compound, space group, theory, K0 [GPa], lab value
forsterite (Mg2O4Si), Pnma, DFT (PBEsol), 125, "bulk modulus = 128.6 GPa (forsterite, 298 K, adiabatic)"
antifluorite Mg2Ge, Fm-3m, RPBE, 47, bulk modulus = 54.6 GPa (Voigt average from measured stiffnesses)
thiospinel Cr2S4Zn, -, r2SCAN0, 101, "bulk modulus = 96 GPa (300 K, synchrotron powder XRD in a diamond anvil cell with helium)"
villiaumite (FNa), -, vdW-DF-cx, 44, bulk modulus = 48 GPa
wurtzite ZnS, P63mc, r2SCANh, 79, bulk modulus = 80 GPa (energy-dispersive x-ray diffraction in a diamond anvil cell)
chalcopyrite CuGaSe2, I-42d, "PBEsol, Reuss's bound at 300 K, on the crystal relaxed again in that", 68, bulk modulus = 71 GPa (chalcopyrite)
Mo, Im-3m, HSE06+D3, 313, "bulk modulus = 259.77 GPa (cubic, 298 K)"
LaRu4Sb12, Im-3, optB88-vdW, 93, bulk modulus = 98 GPa (filled skutterudite)
A15 V3Si, Pm-3n, LAK, 194, "bulk modulus = 176.37 GPa (298 K, adiabatic)"
zinc-blende AlP, -, r2SCAN+D4, 92, bulk modulus = 95 GPa
calcite CCaO3, -, DFT (PBEsol), 81, bulk modulus = 76.8 GPa (calcite)
Y-124 (Ba2Cu4O8Y), -, DFT (PBEsol), 122, "bulk modulus = 112 GPa (powder, fitted with B' = 8, high-pressure X-ray diffraction)"
crednerite CuMnO2, -, AM05, 116, "bulk modulus = 116 GPa (monoclinic distorted delafossite, powder, synchrotron XRD in diamond anvil cell)"
wurtzite OZn, P63mc, BEEF-vdW, 123, bulk modulus = 143 GPa
Bi12GeO20, I23, r2SCAN0, 66, bulk modulus = 63.3 GPa
hexagonal CrH, P63/mmc, r2SCAN+D3, 95, "bulk modulus = 248 GPa (298 K, DAC XRD compression)"